Calculated properties

At the HSE06+D3 level, solid hydrogen peroxide (HO) (under 8 GPa) (remark: without LO-TO splitting) shows a highest Γ-point phonon frequency of 3304 1/cm.
According to DFT (PBEsol), Cs$_2$KRbTe$_2$ (cesium potassium rubidium telluride) [P$\bar{4}$m2, tetragonal] has a second-order elastic constant C$_{33}$ of 19.78 GPa, a second-order elastic constant C$_{44}$ of 3.91 GPa, a Poisson's ratio (Voigt–Reuss–Hill average) of 0.334, a longitudinal sound speed in the polycrystalline material of 2.314 km/s, a transverse elastic wave velocity in the polycrystal of 1.155 km/s and an elastic-constant Debye temperature T$_D$ of 103.2 K.
At the r2SCAN+D3(BJ) level, SrZnO$_2$ (strontium zinc oxide) [P3$_1$21, trigonal] (constrained to the BaZnO$_2$ lattice) shows a calculated energy gap of 2.43 eV. Experimentally, SrZnO2 (Pnma) has a band gap of 3.95 eV (nanostructure, optical absorption edge).
At the rSCAN level, the Hf-Ta-W-Mo compound HfTaWMo [Pmmm, orthorhombic] (constrained to the TiTaWMo lattice) shows a calculated energy gap of 0.00 eV.
According to DFT-LDA, Y$_3$C$_2$ (yttrium carbide) [C2/m, monoclinic] has a volume of 19.7 Å³ per atom.
At the r2SCAN meta-GGA level, As1 Bi2 Sb5 Ti4 [Amm2, orthorhombic] (biaxial ε$_∥$ = -1.2%, (010) plane) shows a wavenumber of the lowest-lying optical phonon at the Brillouin zone centre (negative if imaginary) of 60.80 1/cm.
According to HSE03, VSe$_2$ (vanadium selenide) [P6$_3$/mmc, hexagonal] (constrained to the VS$_2$ lattice) has a calculated energy gap of 0.00 eV.
According to r2SCAN meta-GGA, Ti$_3$N$_4$ (titanium nitride) [R$\bar{3}$m, rhombohedral] (constrained to the Zr$_3$N$_4$ lattice) has a mean nearest-neighbour (NN) spacing of 2.127 Å and an average first-shell bond length around the Ti site of 2.143 Å.
At the HSE06 hybrid DFT level, KInCl3 [R3] shows a calculated energy gap of 3.01 eV.
According to DFT (PBEsol), Br2 P1 Sb1 Sr4 [I$\bar{4}$m2, tetragonal] (under 2 GPa) has a volume of 30.8 Å³ per atom.
According to DFT (PBEsol), Cu3Au-type VIr$_3$ (remark: without LO-TO splitting) has a highest Γ-point phonon frequency of 185 1/cm.
At the HSE06 hybrid DFT level, YRh$_2$NiB (yttrium rhodium nickel boride) [P4/mmm, tetragonal] shows a N(E) within ~0.2 eV of E$_F$ of 0.051 states/eV per atom.